First-principles data

Formula, Space group, Theory, Remark, Highest zone-center phonon [cm-1], lab value
CO2, Cc, DFT-r2SCAN, without LO-TO splitting, 1230, "CO2 (alpha-CO2 (cubic), Pa-3): highest zone-centre phonon 2344 cm⁻¹ (film, 65 K, infrared transmission spectroscopy)"